Computed values

1. LiInO2 (R-3m): an optimally tuned hybrid with spin-orbit coupling computed bandgap energy 4.74 eV [observed: LiInO2 (tetragonal, I41/amd): band gap 4.0 eV (powder, UV-vis diffuse reflectance)]
2. wurtzite MgSe (P63mc): HSE computed minimum direct energy gap 3.66 eV [observed: MgSe (zincblende, F-43m): band gap 4.0 eV]
3. WSi (P4/nmm): r²SCAN mean atomic volume 14.0 Å³/atom
4. Ba3TiO5 (P4/ncc): HSE computed minimum direct energy gap 4.35 eV, computed energy gap including spin-orbit interaction 4.33 eV
5. Sr3Pt2Sb2IF (R3m): r2SCAN+rVV10 shear modulus μ 12 GPa, modulus of elasticity 33 GPa
6. Cs2Ba4CuZn4Ge4Si25 (P1): r²SCAN density ρ 4.09 g/cm3, energy above the convex hull of competing phases 26 meV per atom, cohesive energy of the solid 3.99 eV atom⁻¹, DOS at EF 0.18 per eV per atom
7. KNa11BiNb3O16 (P1): r²SCAN density ρ 4.22 g/cm3, energy above the convex hull of competing phases 23 meV per atom, cohesive energy of the solid 4.67 eV atom⁻¹
8. In2Se (P63/mmc): r2SCAN+rVV10 density ρ 6.23 g/cm3, energy above the convex hull of competing phases 74 meV per atom, cohesive energy of the solid 3.03 eV atom⁻¹, DOS at EF 0.29 per eV per atom [observed: In2Se (phase not stated): density 6.17 g/cm³]
9. CdZn2Sn3N6 (I-4): r2SCAN+rVV10 mean atomic volume 14.0 Å³/atom
10. Ta4CN3 (P-6m2): r²SCAN formation energy -1.08 eV atom⁻¹
11. MgZnTe2 (P-4m2): HSE computed bandgap energy 2.54 eV
12. K2HgTe (Fm-3m): an optimally tuned hybrid with spin-orbit coupling computed bandgap energy 2.50 eV
13. Be3ScN3 (P63/mmc): r2SCANh computed bandgap energy 2.38 eV
14. KOsO3 (Cmmm): r²SCAN formation energy -1.45 eV atom⁻¹
15. SmTc2Ge2 (I4/mmm): r²SCAN formation energy -0.48 eV atom⁻¹
16. Sr2CdS3(01-11) surface (P-3m1): r²SCAN surface energy σ 0.57 J/m²